Computed values

formula & symmetry & system & method & remark & result & experimental value \\
\hline
GaRbO2 & Pbca & - & HSE06 & - & calculated direct band gap 4.89 eV & - \\
(1 0 2) Ta3Li2N5 surface & C2/m & - & r²SCAN & - & work function φ 3.0 eV & - \\
Ir2ZrSi2 & I4/mmm & - & r²SCAN & - & G 114 GPa; Young's modulus (Y) 293 GPa & - \\
(0 6 1) Ni5Fe7 surface & Cmmm & - & r²SCAN & - & E_surf 2.3 J m-2 & - \\
Zr3CaSr2O9 & P4/mmm & - & QSGW with the vertex & - & vertex-corrected QSGW band gap 6.67 eV; minimum direct band gap from QSGW with vertex corrections 7.15 eV & - \\
Y3Se2 & Pnma & - & r²SCAN & - & formation enthalpy -1.5 eV per atom & - \\
HfGeTe3 & Pnma & - & HSE06 & - & net magnetization 0.0 μB per atom & - \\
Bi6SbO12 & R-3 & - & PBEsol & - & net magnetization 0.0 μB per atom & - \\
OsLuB2 & Pnma & - & r²SCAN & - & cell volume per atom 12 Å3/atom & - \\
AlZnTi2 & P4/mmm & - & r²SCAN & - & incompressibility 116 GPa & - \\
TiPb15O17 & Pmm2 & - & r²SCAN & - & G 18 GPa; Young's modulus (Y) 46 GPa & - \\
TlV3O8 & P21/m & (001) surface & r²SCAN & - & E_surf 0.1 J m-2 & - \\
In2Se2S & I41md & interstitial Al & r2SCAN+rVV10 & - & change in cell volume induced by one extra aluminum atom 3.5 Å3; change in total magnetization of the cell upon insertion of one Al atom 0.00 μB & - \\
FeSi-type osmium monosilicide & - & - & r²SCAN & - & formation enthalpy -0.4 eV per atom & formation enthalpy = -65.2 kJ/mol (298 K) \\
Al3La2 & Cmce & - & r²SCAN & - & cell volume per atom 26 Å3/atom & - \\
(0 0 1) NbHf4N4 surface & I4/m & - & RPBE & on (001), next to Hf and Nb & activation barrier Ea for N2(ads) dissociation calculated with the RPBE functional 0.47 eV; E_ads(dissociated N2, adjacent fragments, RPBE) -1.31 eV & - \\
(3 1 -1) Au2NaSb2 surface & C2/m & - & r2SCAN+rVV10 & - & work function φ 4.5 eV & - \\
(1 1 0) Gd5Si2BO13 surface & Pm & - & r²SCAN & - & E_surf 1.4 J m-2 & - \\
ZnFe2O4 (zinc ferrite) & Imma & - & r2SCAN+U & - & cell volume per atom 11 Å3/atom & ZnFe2O4 (Fd-3m): volume = 10.74 Å³/atom (diffraction) \\
Ir3Ba2O8 & C2/m & - & r2SCAN+rVV10 & the magnetic order is undecided & net magnetization 0.1 μB per atom & - \\
U2Os3Al & R-3m & (0001) surface, slab: large & r²SCAN & - & r²SCAN ΔE_ads(S) -2.87 eV & - \\
InBi3O6 & Ia-3 & - & r2SCAN+rVV10 & - & density 8.68 g/cm3; formation energy with respect to competing phases 113 meV/atom; atomization energy per atom 4.11 eV per atom & - \\
Pt2SrO4 & I41/a & - & r²SCAN & - & density 9.62 g/cm3; formation energy with respect to competing phases 36 meV/atom; atomization energy per atom 4.91 eV per atom; D(EF) 0.48 per eV per atom & - \\
(2 1 1) Al12Th surface & I4/mmm & - & r²SCAN & - & E_surf 1.0 J m-2 & - \\
Hf3V2Ge3 & P63/mcm & - & r²SCAN & - & incompressibility 142 GPa & - \\
Nb5CuB2 & I4/mcm & - & r²SCAN & - & net magnetization 0.0 μB per atom & - \\
(1 1 1) CuZr2 surface & C2/m & - & r²SCAN & - & E_surf 1.7 J m-2 & - \\
HfZnN2 & P3m1 & - & r2SCAN+rVV10 & - & cell volume per atom 12 Å3/atom & - \\
ikunolite (Bi4S3) & - & - & r2SCAN+rVV10 & - & cell volume per atom 28 Å3/atom & volume = 27.83 Å³/atom (diffraction) \\
ZrS3 & P21/m & - & r2SCAN+D4 & - & area-normalized exfoliation energy 16.1 meV/Å² & - \\
2H-gadolinium diiodide & - & - & r2SCAN+rVV10 & - & G 12 GPa; Young's modulus (Y) 31 GPa & - \\
(02-21) Cu3OsMg2 surface & R-3m & - & r²SCAN & - & E_surf 1.6 J m-2 & - \\